Computed values

r²SCAN+D3(BJ)-ATM predicts that Sc3In2Al2N7 [R3m] has an electron effective mass of 0.50 m_0. DFT-PBEsol gives Gd3InO [Pm-3m] a DOS within ~0.2 eV of EF of 1.127 states/eV per atom, a degree of spin polarisation around EF of -51.71 % and a maximum local spin moment of 6.824 Bohr magnetons. MACE-MPA-0 (machine-learned potential) predicts that Ta2TiSiC4 [P3m1] (P3m1 chemical order, 10% hetero-pairs) has a formation energy of -0.08 eV atom⁻¹. r²SCAN+D3(BJ) predicts that 1T-zirconium(IV) telluride [P-3m1] (sheared by +3.6% between the [11-20] and [1-100] axes) has an average nearest-neighbour interatomic distance of 2.888 Å, a distance from zirconium to the closest atom in its first coordination shell of 2.888 Å and a distance from Zr to its farthest first-shell neighbor of 2.917 Å. LDA+U+SOC gives CmCl3 [P63/m] (sheared by +3.6% between the [11-20] and [1-100] axes) a maximum local spin moment of 6.421 Bohr magnetons and a largest single-atom μ_orb (magnitude) of 0.110 Bohr magnetons. optPBE-vdW gives In2Ga3As3Sb2 [R3m] (ε_[0001] = +1.5%, uniaxial) a volume of 29.3 Å^3/atom. SevenNet-l3i5 (machine-learned potential) predicts that Ag2Cu5 [C2/c] (remark: without LO-TO splitting) has a highest optical phonon frequency at Γ of 222 cm^-1. r²SCAN+D3(BJ) predicts that NbSBr2 [C2] has a formation energy of -1.15 eV atom⁻¹. MGGAC predicts that Fe5PtCoNi3 [P4mm] (ε_biax = +1.6% in the (001) plane, all other strains zero) has a net magnetic moment μ of 1.92 Bohr magnetons per atom. BLYP predicts that PtPdGeSi [Pm] has a calculated bandgap energy of 0.00 eV. LDA (VWN) predicts that ZrZnPbAl [Pmmm] ((001) biaxial strain, ε = -1.6%) has a DOS within ~0.2 eV of EF of 0.439 states/eV per atom. r²SCAN+rVV10 gives C22F14 [C2/m] a calculated direct band gap of 2.371 eV. Measurements on C22F14 (P21/c) find a band gap of 2.5 eV (film, 10 nm). DFT (r2SCAN) predicts that InGaAl2BP5 [Cm] has a volume of 19.4 Å^3/atom. DFT (r2SCAN) predicts that Mg2Be2Zn3S7 [Cm] has a mean bond length between the Be site and its 4 nearest neighbours of 2.156 Å. hybrid DFT (HSE06) gives MnRuBr6 [C2/m] ((010) biaxial strain, ε = -0.8%) a net magnetic moment μ of 0.87 Bohr magnetons per atom. rev-vdW-DF2 predicts that Ni2Se3S [C2/m] (C2/m chemical order, 29% hetero-pairs) has a DOS within ~0.4 eV of EF of 0.502 states/eV per atom and a ΔE relative to the C2/m ordered structure (42% unlike pairs) of -1.909 meV per atom. hybrid DFT (HSE06) predicts that Na4Y2ScInSe8 [C2/m] has a calculated bandgap energy of 1.35 eV. PET-OMAD-S (machine-learned potential) predicts that La4PtO8 [Cmmm] (remark: without LO-TO splitting) has a highest optical phonon frequency at Γ of 654 cm^-1. DFT (LDA) gives Y2Ni3MnGe4 [P-4m2] ((001) biaxial strain, ε = -2.4%) a DOS within ~0.2 eV of EF of 0.589 states/eV per atom and a maximum local spin moment of 2.365 Bohr magnetons. DFT-PBEsol gives ScRhIn5 [P4/mmm] a bulk modulus B of 84 GPa. MACE-MPA-0+D3(BJ) (machine-learned potential) gives Cs3InBr6 [Fm-3m] a formation energy of -1.69 eV atom⁻¹. HSE03 predicts that K2SnI6 [P21/c] has a calculated direct band gap of 1.508 eV. r²SCAN+D3(BJ) gives Fe2WMoS8 [Imm2] (remark: doubtful) a formation energy of -0.66 eV atom⁻¹. DFT (r2SCAN) predicts that Y5InN6 [P2/m] has a density ρ of 6.202 g cm⁻³, an average nearest-neighbour interatomic distance of 2.412 Å, a lattice parameter along the a axis of 5.961 Å, a lattice parameter b of 3.443 Å, a lattice constant c of 8.393 Å and a cell angle beta (conventional cell) of 90.51 degrees.